DFT (PBE) predicts that orthorhombic TiNiSi (Pnma) has a magnetic moment of 0.0 Bohr magnetons per atom.

r2SCAN meta-GGA predicts that Fe<sub>3</sub>Mo<sub>2</sub>Nb<sub>2</sub> (P6/mmm) has a crystal density of 8.96 g/cm3, a formation energy with respect to competing phases of 83 meV atom⁻¹, an E<sub>coh</sub> per atom of 5.44 eV per atom and a total DOS at the Fermi energy of 0.83 per eV per atom.

DFT (PBE) predicts that LiPF<sub>6</sub> (R-3) has a ΔE<sub>f</sub> of -2.7 eV per atom. Measurements on it find a formation enthalpy of -2296 kJ/mol (298.15 K).

r2SCAN meta-GGA predicts that W4Re2C5 (R-3m) has a magnetic moment of 0.0 Bohr magnetons per atom.

r2SCAN meta-GGA predicts that GaCu<sub>2</sub>Li (P6<sub>3</sub>/mmc) has a crystal density of 6.44 g/cm3, a formation energy with respect to competing phases of 46 meV atom⁻¹, an E<sub>coh</sub> per atom of 3.20 eV per atom and a total DOS at the Fermi energy of 0.30 per eV per atom.

r2SCAN meta-GGA predicts that RhRuLiSb (P4/nmm) (nonmagnetic calculation) has a shear modulus μ of 89 GPa and a Young's modulus (Y) of 229 GPa.

a fit to the RPA's screening (on r2SCAN's bands) predicts that Ca<sub>3</sub>AsHCl<sub>2</sub> (P4/mmm) has an inverse screening length of 1.17 Å⁻¹.

PBE0 gives CsPO2F2 (Pnma) a mean atomic volume of 21 Å^3/atom. In the lab, it shows a volume of 19.26 Å³/atom (diffraction).

r2SCAN+rVV10 predicts that In<sub>5</sub>CuSe<sub>4</sub>S<sub>4</sub> (F-43m) has a mean atomic volume of 23 Å^3/atom.

r2SCAN+rVV10 gives Al<sub>2</sub>AgTe<sub>3</sub>I (Cm) a magnetic moment of 0.0 Bohr magnetons per atom.

HSEsol predicts that BeLi<sub>2</sub>Cl<sub>4</sub> (I-42m) has a calculated bandgap of 7.5 eV.

r2SCAN meta-GGA gives BeSrBaP<sub>2</sub> (C2/m) a calculated bandgap of 1.0 eV.

r2SCAN meta-GGA predicts that NbCuS<sub>3</sub> (Pnma) has a crystal density of 3.94 g/cm3, a formation energy with respect to competing phases of 37 meV atom⁻¹ and an E<sub>coh</sub> per atom of 4.70 eV per atom.

r2SCAN+rVV10 gives AlCu<sub>2</sub>BS<sub>4</sub> (P222<sub>1</sub>) (nonmagnetic calculation) a calculated minimum direct energy gap of 2.20 eV.

DFT (PBE) predicts that PtScAs (Pnma) has a crystal density of 10.05 g/cm3, an E<sub>coh</sub> per atom of 5.29 eV per atom and a total DOS at the Fermi energy of 0.05 per eV per atom.

r2SCAN meta-GGA predicts that Mn<sub>12</sub>Ge<sub>4</sub>N<sub>3</sub> (P4/m) has a ΔE<sub>f</sub> of -0.3 eV per atom.